First-principles data

Sn2OF2 (C2/m), -0.5% biaxial strain in the (001) plane by LDA (remark: doubtful: the k-points may have missed a band edge, or a crossing of bands) -> hole mass (harmonic mean over directions) 0.826 m_e
TiSiC2 (R3m) by r2SCAN+D3(BJ)-ATM (remark: without LO-TO splitting) -> top optical phonon 775 cm⁻¹
Na3NbO8 (I-42m) by GGA-PBE -> volume 13.0 Å³ per atom
Li6O2ClBr (P4/mmm), +1.2% uniaxial strain along [001] by PBEsol+D3(BJ) -> lowest optical phonon at the zone centre (negative if imaginary) 125.2 cm⁻¹
CsCl-type titanium aluminide by GGA-PBEsol -> volume 15.7 Å³ per atom
In2Ga5P7 (R3m), +0.75% biaxial strain in the (0001) plane by PET-OMat-S (machine-learned potential) -> volume 22.7 Å³ per atom
GeSiO4 (Pmn2_1), +1.5% shear strain between [001] and [100] by rigid-ion Morse (force field) -> energy relative to the unstrained cell 0.850 meV/atom, shear stress 2.051 GPa
Re2S3Se, sheet by PBEsol+SOC -> density of states within about 0.2 eV of the Fermi level 0.246 states/eV per atom
Ruddlesden-Popper Sr2ZrO4 (I4/mmm), -2.4% uniaxial strain along [001] by LDA (remark: doubtful) -> mean electron mass 0.50 electron masses
HfSSe, two-dimensional (2D) nanosheet by LDA -> lattice constant a 3.621 Å, mean distance to the nearest neighbour 2.551 Å, height between the outermost atoms 2.995 Å, shortest distance from Hf to its first shell of neighbours 2.506 Å, longest distance from Hf to its first shell of neighbours 2.641 Å
SrPbSn2O6 (P4/mmm) by GGA-PBE -> mean electron mass 0.21 electron masses
BaSnO2 (Pma2), on the lattice of PbSnO2 by rev-vdW-DF2 -> mean distance to the nearest neighbour 2.184 Å, mean distance from the Ba site to its 4 nearest neighbours 2.677 Å
CaCd2As2 (P-3m1), -1.5% biaxial strain in the (0001) plane by WC -> lowest optical phonon at the zone centre (negative if imaginary) 70.18 cm⁻¹
antimony sulfobromide (SbSBr) (Pnma), +2% biaxial strain in the (010) plane, other dimensions held by PBE+D3(BJ) (remark: doubtful: the k-points may have missed a band edge, or a crossing of bands) -> mean electron mass 0.40 electron masses
InGaAsSb (R3m), +1.5% uniaxial strain along [11-20] by r2SCAN+rVV10 -> volume 28.5 Å³ per atom
BaTi2HfO6 (I-42m) by SevenNet-0 (machine-learned potential) -> volume 12.1 Å³ per atom
Zr2SSe2Te (P3m1) by rVV10 -> energy of formation -1.15 eV per atom
GeSi3 (P-4m2), +1% biaxial strain in the (100) plane by GFN1-xTB (tight binding) (remark: without LO-TO splitting) -> top optical phonon 429 cm⁻¹ [observed: Si0.75Ge0.25 (diamond-type random alloy, Fd-3m): highest zone-centre phonon = 502 cm⁻¹ (film, 300 K, Raman scattering)]
Mn3Cr3O8 (R-3m) by r²SCAN (remark: not the ground state; doubtful: it includes the strain energy of another functional's geometry) -> energy of formation -2.26 eV per atom
zirconium diselenide (ZrSe2), two-dimensional (2D) nanosheet by rev-vdW-DF2 -> electron affinity 5.25 eV
TiGe (F-43m) by r2SCAN+rVV10 -> volume 24.4 Å³ per atom
Al2ZrO5 (Cmcm), +2.25% shear strain between [100] and [001] by r²SCAN -> mean distance to the nearest neighbour 1.882 Å, shortest distance from Zr to its first shell of neighbours 2.000 Å, longest distance from Zr to its first shell of neighbours 2.276 Å
Hf3VN4 (Pm-3m) by GGA-PBE (remark: doubtful) -> volume 11.2 Å³ per atom
Ti2SiGe (P2_1/m), +1% biaxial strain in the (001) plane by PET-OMat-S (machine-learned potential) -> volume 15.7 Å³ per atom